## Pd4NiCu3 (P4/mmm, No. 123)
SevenNet-0 (machine-learned potential) results
remark: doubtful: it relaxed to a cell whose proportions differ from the given one's by over 8%
cell volume per atom: 13.6 Å^3/atom

## PbSnTeSe (Pc), 2 + 2 superlattice
PET-MAD-S 1.6 (machine-learned potential) results
cell volume per atom: 32.8 Å^3/atom

## Sr2VO3 (P-3m1)
PBEsol results
remark: not the ground state
cell volume per atom: 13.8 Å^3/atom

## TiNbC (P-3m1, No. 164), 4/4 SL
MACE-MPA-0 (machine-learned potential) results
cell volume per atom: 13.8 Å^3/atom

## PtAuAg2 (R-3m, No. 166), 1/1 SL
MACE-MPA-0 (machine-learned potential) results
cell volume per atom: 17.1 Å^3/atom

## Pt2Ag (P-3m1, No. 164)
HSE06 results
cell volume per atom: 15.7 Å^3/atom

## ZnCN2 (R-3m, No. 166)
PBEsol results
cell volume per atom: 10.5 Å^3/atom
measured: ZnCN2 (I-42d): volume = 13.16 Å³/atom (293 K, diffraction)

## α′-Ag3In
r2SCAN results
cell volume per atom: 18.4 Å^3/atom
measured: volume = 17.79 Å³/atom (diffraction)

## NbCd3 (Pm-3m)
r2SCAN results
cell volume per atom: 19.5 Å^3/atom
measured: volume = 18.72 Å³/atom (diffraction)

## TaNbGaC (Pm, No. 6), 1/1 SL
PET-MAD-S 1.6 (machine-learned potential) results
cell volume per atom: 14.3 Å^3/atom

## TiSe (P-6m2, No. 187)
MS2 results
cell volume per atom: 16.9 Å^3/atom
measured: TiSe (P63/mmc): volume = 17.06 Å³/atom (diffraction)

## L12 ZrIr3 (Pm-3m, No. 221)
r2SCAN results
cell volume per atom: 15.5 Å^3/atom
measured: volume = 15.33 Å³/atom (diffraction)